Simulation summary

Task: estimate the SCAN+rVV10 result for orthorhombic CaMg2S3 in Immm.
Answer: volume 19.3 Å³ per atom

Task: estimate the PET-MAD-S 1.6 (machine-learned potential) result for monoclinic Pd4AuIn in C2/m.
Answer: volume 16.1 Å³ per atom

Q: What does DFT-PBEsol give for Ta3TiCo2 in Fmm2?
A: The volume is 14.8 Å³ per atom.

Task: estimate the r²SCANh result for Cd2OS in P3m1 (at 1 GPa).
Answer: volume 20.3 Å³ per atom

Q: What does DFT-HSE06 give for orthorhombic NbSi3CGe3 in Pmm2?
A: The volume is 18.9 Å³ per atom.

Task: estimate the rev-vdW-DF2 result for trigonal LaAuSb in P3m1.
Answer: volume 26.8 Å³ per atom
In experiments on LaAuSb (P63/mmc), the volume is 26.13 Å³/atom (295 K, diffraction).

Q: What does MACE-MPA-0 (machine-learned potential) give for tetragonal Ti8NbVCo2 in I4/mmm (biaxial ε∥ = +2%, (001) plane)?
A: The volume is 15.6 Å³ per atom.

Q: What does DFT-r2SCAN give for CsRbBr2 in P-6m2 (1 + 1 superlattice)?
A: The volume is 44.9 Å³ per atom.

Q: What does DFT-r2SCAN give for wakefieldite (YVO4)?
A: The volume is 13.3 Å³ per atom.
When it is measured, the volume is 13.28 Å³/atom (diffraction).

Q: What does r²SCAN-L give for B2 MgAg in Pm-3m?
A: The volume is 18.2 Å³ per atom.
In the lab, MgAg (Pm-3m) shows a volume of 18.00 Å³/atom (diffraction).

Q: What does DFT-PBEsol give for hexagonal RbY2TlSe4 in P-6m2?
A: The volume is 28.7 Å³ per atom.

Q: What does DFT-HSE06 give for orthorhombic AgSnSb in Ima2?
A: The volume is 24.0 Å³ per atom.

Q: What does r²SCAN+rVV10 give for tetragonal V2Se in P4/nmm?
A: The volume is 15.7 Å³ per atom.

Q: What does vdW-DF2 give for cubic IrCu in Pm-3m?
A: The volume is 14.5 Å³ per atom.

Q: What does PBEsol+D3(BJ) give for rhombohedral Sb2S2Se in R3m?
A: The volume is 23.2 Å³ per atom.

Task: estimate the DFT-r2SCAN result for NiW3B4 in Cm.
Answer: volume 10.0 Å³ per atom